At the r²SCAN level, AuBa [#63] shows a volume of 34 Å³ per atom. As measured, AuBa (Pnma) has a volume of 32.83 Å³/atom (diffraction).
At the r²SCAN level, CuGe2SbTe4 [#160] shows a volume of 28 Å³ per atom.
According to r²SCAN, B2Nb [#141] has a volume of 9 Å³ per atom.
According to OFR2, FeCu [P4/mmm] has a volume of 11 Å³ per atom.